{"formula": "orthorhombic Sb4O4TeS", "sg": "#65", "xc": "SevenNet-0 (machine-learned potential)", "min. optical phonon freq. at Γ (imag. as negative) [cm^-1]": -135.1}
{"formula": "1T-HfS2", "sg": "P-3m1", "xc": "PET-OMat-S+D3(BJ) (machine-learned potential)", "average lattice thermal conductivity at 300 K [W/(m·K)]": 10.80, "in-plane (⊥ c) lattice thermal conductivity at 300 K [W/(m·K)]": 14.88, "lattice thermal conductivity κL along c at 300 K [W/(m·K)]": 2.631, "mean phonon thermal conductivity κph at 300 K, excluding phonon-isotope scattering [W/(m·K)]": 10.87}
{"formula": "monoclinic SnSrP2O8", "sg": "#12", "xc": "r²SCAN+D3(BJ)", "volume [A^3/atom]": 13.1, "lab value": "SnSrP2O8 (C2/c): volume = 13.23 Å³/atom (293 K, diffraction)"}
{"formula": "rhombohedral SnBaTe2", "sg": "#166", "xc": "DFT-r2SCAN", "min. optical phonon freq. at Γ (imag. as negative) [cm^-1]": 37.20}
{"formula": "rhombohedral RuTi2ZrN4", "sg": "#160", "xc": "DFT (LDA)", "density of states within about 0.2 eV of the Fermi energy [states/eV per atom]": 0.254}
{"formula": "triclinic As4Se7", "sg": "#2", "xc": "r²SCAN+rVV10", "remark": "doubtful: it includes the strain energy of another functional's geometry", "E_f [eV atom⁻¹]": 0.05}
{"formula": "tetragonal AgLaCa2F8", "sg": "#139", "xc": "DFT-r2SCAN", "electron effective mass [mₑ]": 0.62}
{"formula": "wolframite-type VInO4", "case": "+3% biaxial strain in the (001) plane", "xc": "DFT-r2SCAN", "lattice parameter a [Å]": 4.880, "unit cell dimension b [Å]": 5.800, "cell parameter along the c axis [Å]": 4.821, "ρ [g/cc]": 5.595, "avg. NN distance rNN [Å]": 1.838, "shortest center-to-vertex distance in the In coordination polyhedron [Å]": 2.100, "lab value": "unstrained VInO4 (phase not stated): density = 4.61 g/cm³ (crystalline phase)"}
{"formula": "monoclinic Cd4Mg2TeSSe4", "sg": "#12", "case": "-0.75% biaxial strain in the (001) plane", "xc": "DFT-r2SCAN", "maximum first-shell bond length around selenium [Å]": 2.898, "(001) out-of-plane strain [%]": 0.560}
{"formula": "ilmenite SnCdO3", "sg": "#148", "case": "+2.4% biaxial strain in the (10-10) plane", "xc": "DFT-HSE06", "theoretical Eg [eV]": 2.62, "lab value": "unstrained SnCdO3 (ilmenite, R-3): band gap = 3.07 eV"}
{"formula": "KBC", "sg": "P-6m2", "xc": "PET-OMat-S (machine-learned potential)", "volume [A^3/atom]": 11.7}
{"formula": "cubic Ag3Te", "sg": "#221", "xc": "DFT-HSE06", "density of states within about 0.2 eV of the Fermi energy [states/eV per atom]": 0.155, "mean carrier speed at the Fermi energy [10⁵ m/s]": 12.75}